According to rSCAN, GeSi2C2Sn (space group Cm) has a volume per atom of 15.2 Å3/atom.
According to PBE+U, Ni2Si2O7 (space group C2/m) has a magnetic moment of 0.18 Bohr magnetons per atom.
At the PET-OMat-S (machine-learned potential) level, HNiS2 (space group Cmcm) shows a Voigt–Reuss–Hill shear modulus of 25.40 GPa, a VRH Young's modulus of 68.51 GPa, a Poisson's ratio (Voigt–Reuss–Hill average) of 0.348, a longitudinal wave velocity of the polycrystalline aggregate of 5.519 km/s, an aggregate shear-wave velocity V_S of 2.661 km/s and an elastic-constant Debye temperature T_D of 366.7 K.
According to DFT (r2SCAN), GeHfO3 (space group Pm-3m) has a volume per atom of 13.6 Å3/atom.
At the PBE+D3(BJ) level, BiSb2Te3 (space group P3m1) shows an a-axis lattice constant of 4.334 Å, a c of 23.59 Å, a crystallographic density D_x of 7.231 g/cm³ and an average distance from each atom to its closest neighbor of 3.049 Å.
According to DFT (PBEsol), ordered In0.5Al0.5As0.5Sb0.5 (space group Pmm2) (at 2 GPa) has a DOS near E_F (about ±0.2 eV) of 0.387 states/eV per atom.
According to DFT (PBEsol), a 2D slab of SnSb2Te4 has a mean 2D Young's modulus of 77.99 N/m.
According to PW91, a 2D slab of WTiMoS6 (+1% uniaxial strain in its plane, at right angles to a shortest lattice vector) has an ionisation energy of 6.20 eV.
According to DFT (PBE), TiO2(B) (space group C2/m) (+3.6% uniaxial strain along [010], other dimensions held) (remark: doubtful) has a conduction-band effective mass of 2.49 m₀. Measurements on unstrained TiO2 (anatase, I41/amd) find an electron mass of 1 m_e (smallest effective mass, slightly oxygen-deficient).
According to DFT (PBEsol), VW3 (space group Cmmm) (-0.5% biaxial strain in the (001) plane) has a DOS near E_F (about ±0.2 eV) of 0.468 states/eV per atom, an E_strain of 1.068 meV/atom and a mean in-plane stress (negative in compression) of -2.485 GPa.
At the vdW-DF-cx level, PbHfO3 (space group P4mm) shows a volume per atom of 14.2 Å3/atom. When PbHfO3 (Pbam) is measured, the volume is 14.12 Å³/atom (diffraction).
At the HSE06@PBE level, ordered K2Zn0.5Hg0.5Cl4 (space group Pm) shows a calculated minimum vertical band gap of 4.459 eV.